| Crystal | Space group | Case | Method | Remark | Result | experiment |
|---|---|---|---|---|---|---|
| Fe3PdPt2 | P4/mmm, no. 123 | magnetic ordering: 120° spiral | DFT-LDA | - | magnetization M 0.0 Bohr magnetons per atom | - |
| Ag3Sn | P6_3/mmc, no. 194 | - | TM | doubtful: it includes the strain energy of another functional's geometry | enthalpy of formation -0.1 eV/atom | Ag3Sn (Pmmn): formation enthalpy = -18.76 kJ/mol, or -0.04862 eV/atom (298.15 K, solid-state EMF at 327-427 K) |
| Zn4Be3Se3Te4 | R3m | - | DFT (PBEsol) | - | me* 0.14 m_0 | - |
| Mo3Nb4Ni2 | P-3m1, no. 164 | - | DFT-LDA | - | near-Fermi-level density of states (DOS, window half-width ≈ 0.2 eV) 1.129 states/eV per atom | - |
| Ag6AlCo | P4/mmm, no. 123 | - | PET-OMat-S (machine-learned potential) | - | ΘD (elastic) 224.1 K | - |
| Zn4NiMnGa2 | P4/mmm | - | DFT (PBEsol) | not the ground state | near-Fermi-level density of states (DOS, window half-width ≈ 0.2 eV) 0.529 states/eV per atom; electron spin polarization in an energy window around EF -32.22 %; single-crystal elastic constant C11 100.4 GPa; single-crystal elastic constant C12 75.65 GPa; single-crystal elastic constant C13 97.73 GPa; single-crystal elastic constant C33 154.9 GPa | - |
| Re3S2Se4Te2W | Pm, no. 6 | - | rev-vdW-DF2 | - | mean atomic volume 21 A^3/atom | - |
| C10H8Br2I2Sb2Pt | P-1, no. 2 | - | rVV10 | - | enthalpy of formation 0.0 eV/atom | - |
| ilmenite-type CaO3Sn | - | (0001)-plane biaxial strain: -4.5%, cell clamped out of plane | hybrid DFT (HSE06) | - | calculated minimum direct energy gap 5.886 eV; strain energy 73.01 meV per atom; average in-plane normal stress (+ tensile, − compressive) -20.80 GPa | - |
| Cr3VAl4 | P4/mmm | - | PET-OMat-S (machine-learned potential) | - | single-crystal elastic constant C44 110.7 GPa; Poisson's ratio (Voigt–Reuss–Hill average) 0.265; longitudinal sound speed in the polycrystalline material 6.431 km s⁻¹; vt (polycrystal) 3.636 km s⁻¹; ΘD (elastic) 499.0 K | - |
| Hf2Ti2Cd2AlGa | Pmm2 | - | DFT (r2SCAN) | - | enthalpy of formation -0.2 eV/atom | - |
| MoO8V2 | Cmm2, no. 35 | (010)-plane biaxial strain: -1% | GW (G₀W₀@r2SCAN) | - | calculated minimum direct energy gap 2.462 eV | - |
| MgHgZnS3 | Imm2 | - | hybrid DFT (HSE06) | - | enthalpy of formation -0.9 eV/atom | - |
| AlGaN7Sc5 | R3m, no. 160 | (0001)-plane biaxial strain: -1.5%, cell clamped out of plane | hybrid DFT (HSE06) | - | calculated minimum direct energy gap 2.040 eV | - |
| AsOF | Cc | - | HSE06+D3 | - | calculated VBM–CBM gap 5.5 eV | - |
| CdPb3SSe3 | Amm2 | Amm2 order | hybrid DFT (HSE06) | - | median optical excitation energy 3.385 eV | - |